First-principles data

| compound | symmetry | case | measured | method | remark | result |
|---|---|---|---|---|---|---|
| Rh$_{2}$CoBi | I4/mmm | - | - | SevenNet-l3i5 (machine-learned potential) | - | shear modulus (Hill average) 43.05 GPa; Young's modulus (Hill average) 119.7 GPa; elastic constant C11 232.0 GPa; elastic constant C12 153.5 GPa; elastic constant C13 158.6 GPa; elastic constant C33 231.8 GPa |
| La6FeBi2 | P-62m | - | - | vdW-DF2 | - | net moment 0.08 μB per atom |
| LiBSe$_{2}$ | I-42d | - | - | hybrid DFT (HSE06) | - | volume 17.6 Å³ per atom |
| ZnTiN2 | Pna21 | - | - | DFT (r2SCAN) | - | hole mass (harmonic mean over directions) 1.427 m_e |
| CuHg$_{2}$AlTe$_{4}$ | Pmn2$_{1}$ | -3% uniaxial deformation along [100], cell otherwise fixed | - | hybrid DFT (HSE06) | - | onset of strong absorption (10 per μm) 2.288 eV; reflectance at 589 nm 31.37 %; refractive index at 589 nm 3.509; extinction coefficient at 589 nm 0.348; refractive index at 193 nm 1.875; extinction coefficient at 193 nm 2.315 |
| Cr$_{4}$FeAl$_{2}$O | P-3m1 | - | - | TASK | - | density of states within about 0.2 eV of the Fermi level 0.758 states/eV per atom; spin polarisation near the Fermi level 29.92 %; largest spin moment on one atom 2.620 μB |
| C$_{4}$H$_{4}$O$_{2}$ | P-1 | at 2 GPa | - | r2SCAN+D3(BJ) | - | mean electron mass 2.63 electron masses |
| SrMnSb$_{2}$ | P4/nmm | - | - | PBEsol+DMFT | - | largest lasting moment of a d shell in the paramagnet 4.686 μB; largest instantaneous moment of a d shell 4.722 μB |
| Fr2AgCl6 | Fm-3m | - | - | MGGAC | - | density of states within about 0.2 eV of the Fermi level 0.678 states/eV per atom |
| Pd7PbP2 | I4/mmm | - | - | DFT (r2SCAN) | doubtful | density of states within about 0.2 eV of the Fermi level 0.405 states/eV per atom |
| Bi$_{2}$Se$_{3}$ (bismuth selenide) | C2/m | - | Bi2Se3 (R-3m): band gap = 0.3 eV (298 K) | sX-LDA | - | calculated smallest direct gap 0.820 eV |
| SiN$_{2}$O$_{7}$ | P6$_{3}$/m | - | - | DFT (r2SCAN) | doubtful | lattice constant c 12.02 Å |
| ZnSiP$_{2}$ (zinc silicon phosphide) | Pna2$_{1}$ | -1.5% strain applied along the [100] axis | - | MACE-MPA-0 (machine-learned potential) | - | energy relative to the unstrained cell 1.472 meV/atom; uniaxial stress, positive in tension -1.602 GPa |
| Cs$_{3}$MnCl$_{5}$ | I4/mcm | - | - | PET-OMat-S (machine-learned potential) | - | shear modulus (Hill average) 5.52 GPa; Young's modulus (Hill average) 14.14 GPa; elastic constant C11 15.11 GPa; elastic constant C12 6.90 GPa; elastic constant C13 9.07 GPa; elastic constant C33 17.78 GPa |
| Sr$_{2}$RhCoSi$_{2}$ | P-4m2 | - | - | SCAN | - | density of states within about 0.2 eV of the Fermi level 0.480 states/eV per atom |
| Li$_{2}$CdSiS$_{2}$Se$_{2}$ | Cc | +1.5% biaxial strain in (001), no Poisson relaxation | - | CHGNet 0.3.0 (machine-learned potential) | - | energy relative to the unstrained cell 1.932 meV/atom; mean in-plane stress, positive in tension 0.847 GPa |
| HfRh$_{4}$Zn$_{2}$Si | P4/mmm | - | - | r2SCAN+SOC | - | calculated band gap 0.00 eV |
| AuPbSeF | P4/nmm | - | - | DFT (r2SCAN) | - | mean electron mass 0.36 electron masses |
| Mn4NiGa5 | P4/mmm | - | - | PET-OMat-S (machine-learned potential) | - | elastic constant C44 80.94 GPa; Poisson's ratio (Hill average) 0.254; longitudinal speed of sound in a polycrystal 4.848 km/s; transverse speed of sound in a polycrystal 2.784 km/s; elastic Debye temperature 389.4 K |
| Au6CdBi | Pmm2 | - | - | DFT (PBEsol) | - | lattice constant a 4.725 Å; lattice constant b 6.125 Å; lattice constant c 5.171 Å; density 16.68 g/cm³; mean distance to the nearest neighbour 2.897 Å |
| β-NaFeO2-type zinc germanium nitride | - | +2.25% strain applied along the [100] axis | unstrained ZnGeN2 (Pna21): band gap = 3.3 eV (approximate value) | DFT (PBEsol) | - | calculated smallest direct gap 1.716 eV |
| ordered WSe$_{0.25}$Te$_{1.75}$ | P3m1 | - | - | rSCAN | doubtful | hole mass (harmonic mean over directions) 1.286 m_e |
| WCo$_{2}$Ni$_{2}$Al$_{5}$ | R3m | - | - | DFT-LDA | - | calculated band gap 0.00 eV |
| Fe$_{2}$CoGe | P4/mmm | - | Fe2CoGe (F-43m): saturation moment per atom = 1.35 μB (polycrystal, 5 K, SQUID magnetometry at 5 T) | hybrid DFT (HSE06) | - | net moment 2.01 μB per atom |